According to MS2, Ge1 In1 Li1 Se4 (I-4) has an electron band mass of 0.23 m0.
At the DFT-r2SCAN level, Hg5 S2 Te4 Zn1 (P3m1) shows an average volume per atom of 31.1 Å3/atom.
At the r2SCAN+D3(BJ) level, anorpiment (As<sub>2</sub>S<sub>3</sub>) (under 2 GPa) shows an E<sub>onset</sub> (α = 10 μm⁻¹) of 2.637 eV, a reflectance R at λ = 589 nm of 28.39 %, an index of refraction n for 589 nm light of 3.281, an absorption index k at 589 nm of 0.026, an index of refraction n for 193 nm light of 1.925 and an absorption index k at 193 nm of 2.088. Experiment gives As2S3 (amorphous) at ambient pressure a refractive index of 2.4 (at 2000 nm).
At the DFT-PBEsol level, Ir1 Mn8 (I4/mmm) (remark: not the ground state; doubtful) shows a lowest optical phonon frequency at Γ (imaginary shown as negative) of 128.6 cm-1.
According to GW (G0W0 from PBEsol), Ba1 O6 Sr1 Ti2 (Cm) has a theoretical minimum vertical band gap of 3.891 eV. Experiment gives Ba1 O6 Sr1 Ti2 (alloy, Pm-3m) a smallest direct gap of 3.96 eV (film, optical transmittance).
According to DFT-HSE06, Ge2 In3 O14 Sr3 Ta1 (P321) has a theoretical minimum vertical band gap of 4.529 eV.
At the rVV10 level, C7H7NO3S (P-1) shows a theoretical minimum vertical band gap of 1.622 eV.
According to SOGGA11, Al2 As1 Ga3 P4 (R3m) (same cell size and shape as In<sub>3</sub>Al<sub>2</sub>P<sub>4</sub>As) has a theoretical minimum vertical band gap of 0.528 eV.
According to PBEsol+DMFT, Sr2NbN3 (C2/c) has a theoretical energy band gap of 2.90 eV.
According to DFT-r2SCAN, cubic perovskite TiLaO<sub>3</sub> has an average volume per atom of 12.2 Å3/atom. When it is measured, the volume is 12.05 Å³/atom (diffraction).
According to GFN1-xTB (tight binding), Ge1 Pd7 (Fm-3m) (biaxial ε<sub>∥</sub> = +2.4%, (001) plane) has an average volume per atom of 15.4 Å3/atom.
According to DFT-PBEsol, PbO2 (Fm-3m) (at 1.5 GPa) has an electronic density of states near the Fermi level (within about 0.2 eV) of 0.276 states/eV per atom and a mean carrier speed at the Fermi energy of 2.174 10⁵ m/s.
At the DFT-r2SCAN level, Co1 Mn4 Pt3 (C2/m) (remark: not the ground state) shows a ρ of 12.31 g/cm³, a mean nearest-neighbour distance of 2.635 Å, a lattice parameter along the a axis of 17.00 Å, a b-axis lattice constant of 2.821 Å, a cell length c of 4.880 Å and a cell angle beta (conventional cell) of 95.36 degrees.
At the GFN1-xTB (tight binding) level, ordered Ti<sub>0.75</sub>Hf<sub>0.25</sub>C (Cmmm) (under biaxial strain of -3% in the (001) plane, other dimensions fixed) shows a total energy per atom referenced to zero strain of 34.96 meV atom⁻¹ and an avg. in-plane stress (+ = tension) of -19.59 GPa.
According to PET-OMat-S (machine-learned potential), Ba1 Ca1 Mn4 P4 (Pm) has a bulk modulus B<sub>0</sub> of 57 GPa.
At the DFT-HSE06 level, Ca2 O8 Sn1 Ti2 (C2/m) (ε_[001] = -3%, uniaxial) shows a theoretical energy band gap of 4.81 eV.
According to DFT-r2SCAN, Ag1 In2 Ni1 (P3m1) (under 16 GPa) has an average volume per atom of 16.5 Å3/atom.
At the DFT-PBEsol level, Mg1 Mn4 Se2 Te3 (I-4m2) (ferromagnetic (110) planes stacked antiferromagnetically) shows an average volume per atom of 27.1 Å3/atom.
According to DFT-PBEsol, Al1 Ga3 O8 Zn2 (R-3m) (under +1.8% shear between [1-100] and [0001]) (remark: doubtful) has a directional harmonic mean hole mass ⟨1/m<sub>h</sub>*⟩⁻¹ of 1.840 m0.
At the DFT-r2SCAN level, As2 Ba2 O1 Zn2 (I4/mmm) shows an average volume per atom of 23.4 Å3/atom.
According to DFT-HSE06, KYbSe2 (P63/mmc) has a ρ of 5.467 g/cm³, a mean nearest-neighbour distance of 2.949 Å, a lattice parameter along the a axis of 4.116 Å, a cell length c of 15.32 Å and an average K-site bond length (6 nearest neighbors) of 3.301 Å.
According to DFT-r2SCAN, ScAlO3 (P63/mmc) has a formation energy from the elements of -3.17 eV per atom.
According to MACE-MPA-0 (machine-learned potential), Ni1 Ru7 Si6 V2 (Fmm2) (biaxial ε<sub>∥</sub> = -1.5%, (001) plane) has a total energy per atom referenced to zero strain of 6.417 meV atom⁻¹ and an avg. in-plane stress (+ = tension) of -5.396 GPa.
According to PBEsol+DMFT, Co3 Pt1 Y4 (P4/mmm) has a largest persistent d-electron local moment in the paramagnet of 0.547 μB, a maximum instantaneous local moment of a d shell of 1.502 μB and a mass enhancement m*/m of 1.882.